Computed values

At the optB86b-vdW level, HgAu2Se2 (space group C2/m) shows a mass density of 9.53 g/cm³ and an energy relative to the most stable decomposition products of 37 meV/atom. According to HSE06+D3, trigonal SrGeTeO6 (space group P312) has a calculated lowest direct bandgap of 5.59 eV and a mass density of 5.40 g/cm³. At the RPBE level, the cubic Gd2RuCd(110) surface (space group Fm-3m) (slab: large) shows an E_ads of CO (RPBE) of -1.91 eV. According to r2SCAN meta-GGA, rhombohedral Fe8Ir (space group R-3) has a largest local moment of 2.87 μ_B, a volume magnetization μ0M of 2.39 T, an unsigned degree of spin polarisation at EF of 52 % and a lowest energy among non-FM spin configurations, referenced to FM of 122 meV per magnetic atom. At the r2SCAN meta-GGA level, hexagonal K2TiSi3O9 (space group P63/m) shows a G-modulus of 48 GPa and an E-modulus of 120 GPa. According to r2SCAN meta-GGA, the orthorhombic La2PdCu5(130) surface (space group Cmcm) (remark: perhaps lowered by a distortion) has an E_surf of 1.03 J m-2. According to r2SCAN+rVV10, the monoclinic BaBiSb(10-2) surface (space group P21/m) has an electron work function of 3.29 eV. According to r2SCAN+rVV10, averaged at 300 K, monoclinic GaSiO3 (space group P21) has a ⟨mh*⟩ of 4.36 m_e. At the r2SCAN meta-GGA level, orthorhombic Mo2C (space group Pbcn) shows a surface energy γ of the lowest-energy face in its most stable termination at the carbon-rich limit of 2.57 J m-2 and a work function Φ for the most stable facet and termination at the C-rich limit of 4.12 eV. According to r2SCAN meta-GGA, trigonal Nb4N3 (space group P-31m) has a mass density of 8.08 g/cm³, an energy relative to the most stable decomposition products of 155 meV/atom, an atomization energy per atom of 6.79 eV per atom and a density of states at the Fermi level of 0.49 per eV per atom. In experiments on NbN0.75 (alloy, tetragonal, I4/mmm), the density is 8.32 g/cm³ (300 K, 42.9 at.% N). At the r2SCAN meta-GGA level, MnFe2B4 (space group Immm) shows a G-modulus of 170 GPa and an E-modulus of 411 GPa. At the r2SCAN meta-GGA level, the orthorhombic ThNi5Si3(041) surface (space group Cmcm) (without spin polarization) shows an E_surf of 2.10 J m-2. At the r2SCAN+rVV10 level, the monoclinic KV3O8(001) surface (space group P21/m) shows an E_surf of 0.30 J m-2. According to r2SCAN meta-GGA, orthorhombic Ru63Ir (space group Fmm2) has a G-modulus of 210 GPa and an E-modulus of 524 GPa. At the r2SCAN meta-GGA level, the tetragonal Nb4GaB(211) surface (space group P4/mcc) shows an E_surf of 2.67 J m-2. At the rev-vdW-DF2 level, monoclinic ZrMo2O8 (space group C2/m) shows a volume of 15.9 Å^3/atom. Experimentally, ZrMo2O8 (C2/c) has a volume of 13.00 Å³/atom (diffraction). According to r2SCAN meta-GGA, orthorhombic Ba3Pd4P4 (space group Pmmm) has an E_f of -0.99 eV per atom. At the r2SCAN meta-GGA level, Ho6NiBi2 (space group P-62m) shows a compression modulus of 63 GPa. According to r2SCAN meta-GGA, orthorhombic LiHgAsO4 (space group Cmcm) has a G-modulus of 19 GPa and an E-modulus of 54 GPa. At the r2SCAN+U level, a neutral O vacancy in SrMnP2O7 (space group P21/c) shows a ΔM_tot per vacancy of 0.00 μ_B. According to r2SCAN+rVV10, alpha-PdBi2 (space group C2/m) has an E_f of -0.21 eV per atom. According to r2SCAN meta-GGA, the (10-13) surface of MnCuGa (space group P63/mmc) has an E_surf of 1.39 J m-2. According to DFT (PBEsol), the tetragonal Ti2CuGa(111) surface (space group P4/mmm) has an E_surf of 1.90 J m-2. At the r2SCAN+DMFT at 600 K with a fixed double counting, paramagnetic level, CaCu3Ru4O12 (space group Im-3) (double counting: fixed, kelvin: 600) shows a DMFT spectral gap in the paramagnetic state of 0.0 eV. According to r2SCAN meta-GGA, orthorhombic YAl (space group Cmcm) has a largest local moment of 0.11 μ_B, a volume magnetization μ0M of 0.07 T, an unsigned degree of spin polarisation at EF of 29 % and a lowest energy among non-FM spin configurations, referenced to FM of 12 meV per magnetic atom. At the r2SCAN meta-GGA level, triclinic Pb15Zr16TiO48 (space group P1) shows a mass density of 7.72 g/cm³, an energy relative to the most stable decomposition products of 85 meV/atom and an atomization energy per atom of 6.15 eV per atom. At the the study of a defect (r2SCAN+rVV10, against HSE06's band edges) level, a Be substitutional on Al in tetragonal Al2GeTe (space group I-42d) shows a formation energy of the dopant with the Fermi level at midgap of 0.69 eV. At the r2SCAN meta-GGA level, tetragonal Mg36FeIr17 (space group P4/mmm) (without spin polarization) shows a volume of 16.5 Å^3/atom. According to r2SCAN meta-GGA, hexagonal GaV3N2 (space group P63/mmc) has an E_f of -0.98 eV per atom. At the band alignment in G0W0 (on r2SCAN's bands) level, the cubic Pb2Tb2O7(110) surface (space group Fd-3m) (remark: 4f levels left out) shows a G0W0 ionization potential of the most stable surface of 6.94 eV and a depth of the G0W0 quasiparticle conduction band edge below the vacuum level of 4.44 eV. According to DD-RSH-CAM, as a correction to r2SCAN+rVV10, the hexagonal BaGeSi3O9(11-20) surface (space group P-6c2) has an ionization energy (IE) calculated with the DD-RSH-CAM hybrid functional of 11.05 eV and a DD-RSH-CAM electron affinity of 2.56 eV. At the the study of adsorption in HSE06+D4 (starting from r2SCAN+rVV10's structures) level, the tetragonal ZnBeSe2(112) surface (space group P-4m2) shows an energy change on oxygen adsorption using the HSE06 hybrid functional with Grimme's D4 dispersion of 1.37 eV, an energy change on sulfur adsorption using the HSE06 hybrid functional with Grimme's D4 dispersion of 0.59 eV and an E_ads(O) − E_ads(S) (HSE06+D4) of 0.78 eV.